{"compound": "lead dibromide (PbBr2)", "space_group": "P4_2/mnm", "system": "-1% equibiaxial strain in (001)", "experiment": "unstrained PbBr2 (Pnma): band gap 4.1 eV (8 K, two-photon excitation spectroscopy)", "method": "GGA-PBEsol", "calculated Eg [eV]": 2.4}
{"compound": "TaNbW2S8", "space_group": "Cmmm", "system": "+1.5% shear strain between [001] and [100]", "method": "PET-OMat-S (machine-learned potential)", "energy relative to the unstrained structure [meV per atom]": 0.947, "shear stress τ [GPa]": 1.045}
{"compound": "lead zirconate titanate 50/50 (Pb2ZrTiO6)", "space_group": "P4mm", "system": "(001) plane strained biaxially by +2.4%, remaining dimensions unchanged", "method": "HSE06 hybrid DFT", "calculated min. direct gap [eV]": 3.402}
{"compound": "Ga8Te2Se3S3", "space_group": "P3m1", "method": "PBE+D3(BJ)", "remark": "without LO-TO splitting", "ω_max(Γ) [cm-1]": 315}
{"compound": "TiTa", "space_group": "Cmmm", "method": "r2SCAN+D3(BJ)", "mean atomic volume [Å^3/atom]": 17}
{"compound": "PbSn", "space_group": "I-4m2", "method": "GGA-PBE", "unit-cell parameter a [Å]": 6.117, "lattice constant c [Å]": 3.306, "mass per unit volume [g cm⁻³]": 8.750, "mean nearest-neighbour (NN) spacing [Å]": 3.168, "minimum Pb–neighbor distance d_min [Å]": 3.168}
{"compound": "Au2AgBi", "space_group": "P-6m2", "method": "r2SCAN meta-GGA", "remark": "doubtful: it includes the strain energy of another functional's geometry", "formation energy per atom [eV per atom]": 0.1}
{"compound": "B1 germanium carbide", "system": "+1.5% equibiaxial strain in (001)", "method": "GGA-PBEsol", "wavenumber of the lowest-lying optical phonon at the Brillouin zone centre (negative if imaginary) [cm-1]": 29.47}
{"compound": "cubic diamond (carbon)", "system": "at 3 gigapascals", "experiment": "C (Fd-3m) at ambient pressure: volume 5.67 Å³/atom (283 K, diffraction)", "method": "r2SCAN meta-GGA", "mean atomic volume [Å^3/atom]": 6}
{"compound": "MgSiO3", "space_group": "Cm", "experiment": "MgSiO3 (enstatite, Pbca): Debye temperature 734 K (298 K, from elastic constants)", "method": "GGA-PBEsol", "Debye temperature derived from elastic moduli [K]": 522.2}
{"compound": "CuBr", "space_group": "Fm-3m", "experiment": "CuBr (cubic, F-43m): band gap 2.94 eV (300 K, direct)", "method": "GW (G0W0@PBE)", "calculated min. direct gap [eV]": 2.160}
{"compound": "L10 NiPt", "space_group": "P4/mmm", "system": "no spin", "method": "GGA-PBEsol", "mean atomic volume [Å^3/atom]": 13}
{"compound": "CaF2-type cobalt disilicide", "system": "+1% equibiaxial strain in (001)", "method": "MACE-MPA-0 (machine-learned potential)", "energy relative to the unstrained structure [meV per atom]": 1.370, "average in-plane stress (tensile positive) [GPa]": 1.668}
{"compound": "CdZnSSe", "space_group": "P3m1", "experiment": "Cd0.5Zn0.5S0.5Se0.5 (wurtzite, P63mc): band gap 2.45 eV (film, 300 K, optical transmission)", "method": "PBE0@PBE", "calculated min. direct gap [eV]": 2.169}
{"compound": "PtCu2Ti", "space_group": "F-43m", "method": "GGA-PBE", "mass per unit volume [g cm⁻³]": 10.87, "mean nearest-neighbour (NN) spacing [Å]": 2.638, "unit-cell parameter a [Å]": 6.092, "Pt-site bond length averaged over the 8 nearest neighbours [Å]": 2.638}
{"compound": "Ca2IrMnO6", "space_group": "P2_1/c", "method": "r2SCAN meta-GGA", "magnetization M [μ_B/atom]": 0.3}
{"compound": "bismuth disulfide (BiS2)", "space_group": "Pa-3", "method": "PBE+D3(BJ)", "mean atomic volume [Å^3/atom]": 25}
{"compound": "ScSbO4", "space_group": "I4_1/amd", "method": "DFT-LDA", "remark": "without LO-TO splitting", "ω_max(Γ) [cm-1]": 812}
{"compound": "ZnC2S4", "space_group": "P2_1/c", "system": "-1% axial strain in the [001] direction", "method": "rev-vdW-DF2", "mean atomic volume [Å^3/atom]": 18}
{"compound": "Li3La", "space_group": "P4/mmm", "method": "GGA-PBEsol", "mean atomic volume [Å^3/atom]": 26}
{"compound": "AuScO2", "space_group": "P4mm", "method": "MACE-MPA-0 (machine-learned potential)", "remark": "doubtful: it includes the strain energy of another functional's geometry", "formation energy per atom [eV per atom]": -1.5}
{"compound": "InNbC2", "space_group": "P6_3mc", "method": "GGA-PBE", "remark": "doubtful: it includes the strain energy of another functional's geometry", "formation energy per atom [eV per atom]": 0.5}
{"compound": "InGaS2", "system": "sheet", "method": "PBE+D3", "calculated min. direct gap [eV]": 1.990}
{"compound": "HfSn3S8", "system": "sheet", "method": "DFT-LDA", "CBM depth below vacuum [eV]": 6.1}